formula  space group  case  experimental value  method  remark  result
Ta3NbAs4  C2  -  -  DFT-PBEsol  without LO-TO splitting  highest optical phonon frequency at Γ 297 1/cm
Li2RhO2F  P-3m1  -  -  DFT-r2SCAN  -  lattice constant a 3.001 Å; unit cell dimension c 6.997 Å; ρ 5.106 g/cc; mean nearest-neighbor separation 2.058 Å
BaCaS2  R-3m  on the lattice of SrCaS2  -  DFT-HSE06  -  calculated minimum vertical band gap 3.336 eV
AlB2-type hafnium diboride  P6/mmm, hexagonal  -  volume = 9.90 Å³/atom (diffraction)  HISS  -  volume 9.8 Å^3/atom
NiAs-type AuSn  -  -1% axial strain in the [0001] direction  unstrained AuSn (P63/mmc): volume = 22.35 Å³/atom (diffraction)  GAM  -  volume 25.8 Å^3/atom
calcium thallium aluminum sulfide (CaTlAlS4)  Cmcm, orthorhombic  -  -  DFT-PBEsol  doubtful  average electronic part of the relative permittivity 6.171; polarization-averaged long-wavelength refractive index 2.484
NbTa7 intermetallic  P4/mmm, tetragonal  -  -  SOGGA  -  N(E) within ~0.2 eV of EF 1.349 states/eV per atom
TiTaW4 intermetallic  Cmmm, orthorhombic  -  -  LAK  -  N(E) within ~0.2 eV of EF 0.688 states/eV per atom
scandium hafnium oxide (Sc2HfO2)  Immm, orthorhombic  -  -  DFT-PBEsol  without LO-TO splitting  highest optical phonon frequency at Γ 501 1/cm
orthorhombic germanium monosulfide  Pnma, orthorhombic  -  a = 10.44, b = 3.65, c = 4.3 Å (diffraction, on the paper's own axes), density = 4.24 g/cm³ (single crystal, 298 K)  r2SCAN+rVV10  -  lattice constant a 10.58 Å; unit-cell edge length b 3.606 Å; unit cell dimension c 4.421 Å; ρ 4.124 g/cc; mean nearest-neighbor separation 2.424 Å; shortest S–X distance (X in the first shell) 2.424 Å
sodium lithium potassium iodide (NaLi2KI4)  I-42m, tetragonal  -  -  DFT-r2SCAN  -  low-frequency dielectric constant 4.5
H6Li2O6Pt  P-3, trigonal  biaxially strained by -2.25% in the (0001) plane  -  QSGW  -  calculated minimum vertical band gap 6.578 eV
Al3As3GaSb  Amm2, orthorhombic  -  -  DFT (LDA)  doubtful: the gap is so narrow that the bands may be inverted  CBM effective mass 0.06 mₑ
cesium silver selenide (CsAg3Se2)  P-3m1, trigonal  -  -  LDA (VWN)  -  CBM effective mass 0.42 mₑ
AlS (aluminum monosulfide)  P6_3/mmc, hexagonal  at 1.5 gigapascals  -  HSE06+D3  -  lattice constant a 3.522 Å; unit cell dimension c 15.58 Å; ρ 2.342 g/cc; mean nearest-neighbor separation 2.290 Å; shortest S–X distance (X in the first shell) 2.290 Å; maximum first-shell bond length around sulfur 2.290 Å
Hf3SSe4Te  P3m1, trigonal  -1% axial strain in the [11-20] direction  -  r2SCAN+D3(BJ)  -  ⟨ε⊥⟩ 0.189 %
yttrium cobalt nickel boride (YCoNiB2)  I-4m2, tetragonal  -  -  r2SCAN+rVV10  -  ΔHf -0.53 eV per atom
CLaSSc  R3m, rhombohedral  at the lattice parameters of YScCS  -  DFT-r2SCAN  -  calculated E_gap 0.21 eV
titanium tantalum germanide (TiTaGe)  I4/mmm, tetragonal  -  -  DFT-r2SCAN  -  ΔHf -0.52 eV per atom
Mg3N2 (magnesium nitride)  P6_3/mmc, hexagonal  -  Mg3N2 (anti-bixbyite, Ia-3): band gap = 2.8 eV  SCAN+rVV10  -  calculated minimum vertical band gap 1.940 eV
hafnium aluminum silicide (HfAlSi)  P-62m, hexagonal  -  -  DFT-PBEsol  -  B0 135 GPa
Mg3HgSe2Te2  R3m  -  -  DFT-PBEsol  -  B0 42 GPa
Na2ZnSiS2Se2  Fmm2  -1.2% biaxial strain in the (010) plane  -  DFT-PBEsol  without LO-TO splitting  highest optical phonon frequency at Γ 490 1/cm
TiNi2Al3 intermetallic  P4/mmm, tetragonal  -  -  PBEsol+SOC  -  N(E) within ~0.4 eV of EF 0.573 states/eV per atom